Compound; Space group; System; Method; Remark; Result; observed
AgIn5Se8; P-42m; Ni on In's site, site 1b at 0.5 0.5 0.5, in the growth that favours it most; r2SCAN+rVV10 with HSE06 band edges; further charges may be stable; defect formation energy with E_F halfway between the VBM and CBM 0.86 eV; -
gallium vanadate; Cmcm; Si substituting for vanadium (Si_{V}); r2SCAN with HSE06 band edges; -; "E(0/-) - E_VBM 1.76 eV; E_CBM - E(0/-) 3.00 eV"; -
InS; Pnnm; P on S's site, in the growth that favours it most; r2SCAN with HSE06 band edges; further charges may be stable; defect formation energy with E_F halfway between the VBM and CBM 1.15 eV; -
germanium monosulfide; P4/nmm; (100) surface plane, half a layer of GeS termination above GeS, from the bulk band edges; DFT-HSE06; -; E_vac − E_CBM 3.55 eV; GeS (Pnma): electron affinity = 4.11 eV (photoemission ionisation energy minus band gap)